First-principles data

Compound	Space group	System	Theory	Volume [Å³ per atom]	experiment
tetragonal Cu$_{3}$Si	No. 139	spin polarisation off	r2SCAN	11.6	-
orthorhombic Ba$_{2}$CuO$_{2}$(BO$_{3}$)	No. 62	spin polarisation off	r2SCAN	16.0	-
Al2SbAs	P-4m2	-	r2SCAN+rVV10	25.8	-
tetragonal Mg$_{2}$Ru$_{2}$O$_{7}$	No. 98	-	r2SCAN	11.1	-
monoclinic Li$_{2}$Pb$_{2}$S$_{3}$	No. 12	-	HSE06	23.2	-
Sc4Fe7Si	P-3m1	-	r2SCAN	14.6	-
Ti3Te7	C2/m	-	r2SCAN+rVV10	28.6	-
HgCrO4	P21/c	-	r2SCAN	14.8	-
tetragonal SiO$_{2}$	No. 122	-	PBE0	11.1	SiO2 (P3221): volume 12.56 Å³/atom (diffraction)
triclinic Cr$_{2}$InAs$_{3}$	No. 1	-	r2SCAN+rVV10	20.4	-
triclinic ZrMoO$_{5}$	No. 2	-	r2SCAN+rVV10	12.2	-
hexagonal Ca$_{4}$Mg$_{3}$H$_{14}$	No. 189	-	r2SCAN	10.9	-
tetragonal BaSr$_{2}$Tc$_{2}$O$_{7}$	No. 139	-	r2SCAN	13.7	-
trigonal Hg$_{2}$Te	No. 156	-	r2SCAN+rVV10	32.9	-
tetragonal Ag$_{2}$HfSiO$_{5}$	No. 129	-	r2SCAN	13.4	-
monoclinic Sr$_{2}$MgIn$_{2}$N$_{4}$	No. 12	-	r2SCAN	16.5	-